compound, symmetry, case, measured, method, remark, atomic volume [Å³ per atom]
LiFeSn4, I4/mcm, -, -, GGA-PBE, -, 20.8
wurtzite InN, #186, +3% [0001] uniaxial strain, unstrained InN (P63mc): volume = 15.39 Å³/atom (diffraction), vdW-DF-cx, -, 16.3
Zr2SrBaO6, #38, -, -, rigid-ion Morse (force field), doubtful, 14.6
Sb2As2Se3Te3, Pm, +1.2% uniaxial strain along [100], -, PET-OMAD-S+D3(BJ) (machine-learned potential), -, 25.6
wurtzite ZnS, -, -, volume = 19.81 Å³/atom (diffraction), MS2, -, 19.6
Ga3As2Sb, #156, -, -, WC, -, 24.9
calomel (HgCl), -, -, volume = 27.35 Å³/atom (diffraction), rev-vdW-DF2, -, 27.6
AgKO, #216, -, AgKO (I-4m2): volume = 22.20 Å³/atom (diffraction), GGA-PBE, -, 19.2
GaAlAsSb, R3m, +2.4% biaxial strain in the (0001) plane, -, GGA-PBEsol, -, 26.9
Pd6Li6Zn2SnGe, Fmm2, -, -, LDA, -, 13.7
In2CS, #156, -, -, LDA, -, 20.0
2H-WSe2, -, -1.5% (0001) biaxial strain, unstrained WSe2 (P63/mmc): volume = 20.26 Å³/atom (diffraction), rev-vdW-DF2, -, 20.5
GaIn2Te3, #164, -, -, PET-OMAD-S (machine-learned potential), -, 27.5
ScInGa2O6, R3, -, -, PET-OMAD-S (machine-learned potential), -, 10.8
MoW2Si6, #21, +1% (001) biaxial strain, -, GGA-PBE, -, 13.8
AlCoIr2, #156, -, -, PET-OMat-S (machine-learned potential), -, 13.5
perovskite SnBaO3, -, -, volume = 13.87 Å³/atom (diffraction), PW91, -, 14.6
D022 Al3Nb, -, 6 GPa, -, LDA, -, 14.7
Hg2CdTe3, #5, -0.75% [100] uniaxial strain, -, PET-OMAD-S (machine-learned potential), -, 30.0
AlTa6Si, #200, -, -, SevenNet-l3i5 (machine-learned potential), -, 17.2
Al4Ga4As7Sb, #6, -, -, GGA-PBEsol, -, 23.5
GaB3P4, #215, -, -, revPBE+D3(BJ), -, 13.1
MoReO6, #123, 7.5 GPa, -, GGA-PBEsol, -, 13.1
Sn2ZrPb3O9, #25, +0.5% (001) biaxial strain, -, PET-OMAD-S (machine-learned potential), -, 14.0